CaF2-type nickel disilicide; PBEsol; cell volume per atom: 13.1 Å³ per atom [experiment: volume 13.17 Å³/atom (diffraction)]
SiMoN2F4 in Amm2; PW91 (remark: doubtful: it includes the strain energy of another functional's geometry); heat of formation: -1.89 eV/atom
Cu in Fm-3m; LDA; cell volume per atom: 10.9 Å³ per atom [experiment: volume 11.60 Å³/atom (diffraction)]
BST50 (BaSrTi2O6) in P4mm, +1.6% uniaxial strain along [110], other dimensions held; revPBE; calculated electronic band gap: 1.81 eV [experiment: Ba0.5Sr0.5TiO3 (alloy, Pm-3m): optical gap 3.2 eV (film, spin-coated at 8000 rpm on Si, annealed at 850 C, Tauc plot from reflectance)]
ScTaIn2As2 in F222, +2.25% biaxial strain in the (001) plane, other dimensions held; PW91; density of states within about 0.2 eV of the Fermi energy: 0.570 states/eV per atom; E(ε) − E(0): 12.08 meV atom⁻¹; half-trace of the in-plane stress tensor (compression negative): 4.025 GPa
ordered Mg0.5Zn0.5Se in R3m; GLLB-SC; electron band mass: 0.16 m₀
TiReGe in P-62m; rSCAN; calculated electronic band gap: 0.00 eV
CsCl-type ZrRu; optB88-vdW; density of states within about 0.2 eV of the Fermi energy: 0.331 states/eV per atom
B2 LaAg; r²SCAN; mass per unit volume: 7.382 g/cm^3; mean NN distance: 3.304 Å; unit cell dimension a: 3.815 Å; average of the 8 shortest interatomic distances from the La site: 3.304 Å [experiment: a = 3.792 Å (1.8 K, neutron diffraction)]
NbMoO5 in Amm2, at 4 GPa; PBE; density of states within about 0.2 eV of the Fermi energy: 0.258 states/eV per atom; spin polarization near the Fermi level: 11.37 %; max. atomic spin moment ms: 0.304 μ_B
Li2Zn in P6/mmm; PET-OMat-S (machine-learned potential); cell volume per atom: 15.2 Å³ per atom
ordered Sn0.5Ge0.5 in P63mc; SCAN (remark: without LO-TO splitting); ω_max(Γ): 237 cm⁻¹
ScZr2Al in Fm-3m; PBE; mass per unit volume: 5.012 g/cm^3; mean NN distance: 3.014 Å; unit cell dimension a: 6.960 Å; average of the 8 shortest interatomic distances from the Sc site: 3.014 Å
In2Ga2SbAs3 in R3m; r²SCAN (remark: doubtful: it includes the strain energy of another functional's geometry); heat of formation: -0.29 eV/atom
IrFe in R-3m; PBEsol; density of states within about 0.4 eV of the Fermi energy: 0.961 states/eV per atom; max. atomic spin moment ms: 2.436 μ_B
ordered Si0.5Ge0.5 in P-3m1; PBE; cell volume per atom: 21.9 Å³ per atom